Simulation summary

crystal & symmetry & system & experiment & method & remark & result \\
\hline
Ir₃Rh₂NiTa₂ & P-4m2, no. 115 & - & - & DFT-r2SCAN & - & volume 14.3 Å3/atom \\
AlAu₂OsHf₃ & Cmcm, no. 63 & - & - & DFT-r2SCAN & - & formation energy from the elements -0.45 eV per atom \\
Ga₃AsS₃ & R3m, no. 160 & - & - & DFT-r2SCAN & - & formation energy from the elements -0.68 eV per atom \\
Al₆Ru₈Ta₃Si & Cmmm, no. 65 & - & - & DFT-r2SCAN & the magnetic order is undecided & net magnetic moment μ 0.04 Bohr magnetons per atom \\
cubic GeTe & Fm-3m & - & - & DFT-r2SCAN & - & calculated min. direct gap 0.18 eV \\
pyrochlore samarium dititanate & - & - & - & DFT-r2SCAN & - & D_calc 6.31 g/cm³; decomposition energy (negative if stable) 27 meV/atom \\
Ni2Cu & Pmmn & - & - & DFT-r2SCAN & the magnetic order is undecided & net magnetic moment μ 0.00 Bohr magnetons per atom \\
Cu₂CaNa₂GeSiSe₆ & P1, no. 1 & - & - & r2SCAN+rVV10 & - & net magnetic moment μ 0.00 Bohr magnetons per atom \\
CsRbSn2P2 & P3m1 & - & - & DD-RSH-CAM with spin-orbit coupling & - & calculated E_gap 1.24 eV \\
AlGa₂BaLiN₄ & I4/m, no. 87 & - & - & an estimate of Ce³⁺'s light (PBEsol ΔSCF and a learned potential's force constants) & - & estimated Stokes shift for trivalent cerium 0.13 eV; est. emission FWHM per band (Ce³⁺ doublet, 300 K) 150 meV \\
InNi₄Ho & F-43m, no. 216 & - & - & DFT-r2SCAN & - & bulk elastic modulus 152 GPa \\
Bi₃SbS₆ & P2₁/m, no. 11 & - & - & r2SCAN+D4 & - & donor level depth EC − ED (hydrogenic model) 0.4 meV; donor Bohr radius 152.3 angstrom; ε_static (point-charge screening) 110.2 \\
ZnLa₂GeO₂ & P6₃/mmc, no. 194 & - & - & DFT-HSE06 & - & calculated min. direct gap 0.68 eV \\
Y2Al25N27 & F222 & - & - & DFT-HSE06 & - & calculated band gap in the presence of spin-orbit coupling 3.71 eV \\
orthorhombic PtSi & Pnma & (111) surface & - & DFT-r2SCAN & - & surface energy per unit area 1.36 J/m2 \\
BeSrI₄ (0 1 1) & P2₁/c, no. 14 & - & - & r2SCAN+rVV10 & - & surface energy per unit area 0.16 J/m2 \\
U₂KS₂F₄ & I4/mmm, no. 139 & - & - & DFT-r2SCAN & the magnetic order is undecided & net magnetic moment μ 0.56 Bohr magnetons per atom \\
Mg2Ti3Pt23 & P4mm & - & - & DFT-r2SCAN & - & volume 15.1 Å3/atom \\
Ni₄B₃ & C2/c, no. 15 & slab: large & - & DFT-r2SCAN & - & ΔE_N* (r2SCAN) -0.68 eV \\
chalcopyrite magnesium silicon phosphide & I-42d, no. 122 & start: r²SCAN & band gap = 2.34 eV (chalcopyrite, UV-vis-NIR transmittance) & G₀W₀@r2SCAN & - & lowest direct Eg^QP (G0W0 from r2SCAN) 2.34 eV; Eg,dir − Eg (G0W0 on r2SCAN) 0.00 eV \\
corundum-type titanium(III) oxide & R-3c, no. 167 & - & shear modulus = 93.92 GPa (α-Al2O3 type, 300 K, Hill average of single-crystal constants, ultrasonic pulse) & DFT-PBEsol & - & G-modulus 89 GPa; E-modulus 237 GPa \\
Hg₂Mg₂Ag₃Tl₅Na₂S₁₄ (1 0 0) & C222, no. 21 & - & - & DFT-r2SCAN & - & VBM depth below vacuum 5.11 eV \\
PbLaS & Pmmn & (111) surface & - & r2SCAN+rVV10 & - & surface energy per unit area 0.74 J/m2 \\
B2 RhLu & - & - & - & DFT-r2SCAN & - & formation energy from the elements -1.02 eV per atom \\